Computed values

Experiment gives Na2Ga2GeS6 (Fdd2) a band gap of 3.1 eV. hybrid DFT (HSE06) gives Na₂Ga₂GeS₆ [No. 43] (geometry optimized with r2SCAN) a theoretical band gap of 3.86 eV. revPBE+D3 gives KTP-type RbTiO(AsO₄) a theoretical band gap of 3.15 eV. LC-ωPBE predicts that K₂S [No. 225] (r2SCAN+rVV10 optimized structure) has a theoretical band gap of 8.26 eV. As measured, NaBr (Fm-3m) has a band gap of 7.5 eV (NaCl structure, approximate value). G0W0 from PBE predicts that NaCl-type NaBr (r2SCAN+rVV10 optimized structure) has a theoretical band gap of 6.91 eV.